Task: estimate the HSE06 result for PbCl2 (Fm-3m).
Answer: theoretical minimum direct band gap 5.149 eV
When PbCl2 (orthorhombic, Pnma) is measured, the band gap is 4.88 eV (298 K).

Task: estimate the r2SCAN result for ilmenite CdSnO3(11-20) surface (R-3) (5.5 Å thick film).
Answer: theoretical minimum direct band gap 1.864 eV
Experimentally, bulk CdSnO3 (ilmenite, R-3) has a band gap of 3.07 eV.

Task: estimate the PBEsol result for ferroelectric LiNbO3(11-20) surface (5.1 Å thick film).
Answer: theoretical minimum direct band gap 3.599 eV
As measured, bulk LiNbO3 (R3c) has a smallest direct gap of 3.9 eV (single crystal, 298 K, direct transition).

Task: estimate the r2SCAN+D3(BJ)-ATM result for a sheet of TiPBr (P3m1) (1 layer).
Answer: theoretical minimum direct band gap 1.612 eV

Q: What does HSE06 give for CdP4(010) surface (P21/c) (10.2 Å thick film) (remark: doubtful: the cells may differ in a second way, such as a distortion that only some of them made, so their differences needn't come from the stated change)?
A: The theoretical minimum direct band gap is 1.062 eV.
When bulk CdP4 (monoclinic, P21/c) is measured, the band gap is 1.15 eV (polycrystal, thermal gap from electrical measurements, resistivity and Hall constant).

Q: What does HSE06 give for GeSb2SeTe3 (R3m)?
A: The theoretical minimum direct band gap is 0.575 eV.

Q: What does PBEsol give for α-quartz-type CO2(0001) surface (7.7 Å thick film)?
A: The theoretical minimum direct band gap is 5.514 eV.

Q: What does PBE give for wurtzite CdSe(10-10) surface (P63mc) (3.7 Å thick film)?
A: The theoretical minimum direct band gap is 1.719 eV.
In the lab, bulk CdSe (P63mc) shows a band gap of 1.8 eV (0 K).

Task: estimate the rev-vdW-DF2 result for the (001) surface of LuGaO3 (C2/m) (17.9 Å film).
Answer: theoretical minimum direct band gap 1.653 eV

Task: estimate the HSE06@PBE result for Na2CdSnS4(001) surface (I-42m) (13.1 Å thick film).
Answer: theoretical minimum direct band gap 1.590 eV

Q: What does PBEsol give for Mg2CdZnS4(11-20) surface (R-3m) (9.2 Å thick film)?
A: The theoretical minimum direct band gap is 0.827 eV.

Task: estimate the r2SCAN result for ordered GaP0.2As0.8(11-20) surface (R3m) (4.0 Å thick film).
Answer: theoretical minimum direct band gap 2.104 eV
Experimentally, bulk GaP0.2As0.8 (alloy, F-43m) has a band gap of 1.62 eV (300 K).

Task: estimate the HSE06@PBE result for a (110)-oriented surface of sinoite (Si2N2O) (4.7 Å thick film).
Answer: theoretical minimum direct band gap 5.060 eV

Q: What does HSE06 give for SnSi2(11-20) surface (P-3m1) (film thickness: 6.2 Å, termination: H)?
A: The theoretical minimum direct band gap is 2.120 eV.

Task: estimate the r2SCAN+D3(BJ) result for a free-standing 2D crystal of ordered In0.5Ga0.5Se (P3m1) (number of layers: 2).
Answer: theoretical minimum direct band gap 1.460 eV

Task: estimate the HSE06@PBE result for InGaPAs(010) surface (Cm) (6.2 Å thick film).
Answer: theoretical minimum direct band gap 1.416 eV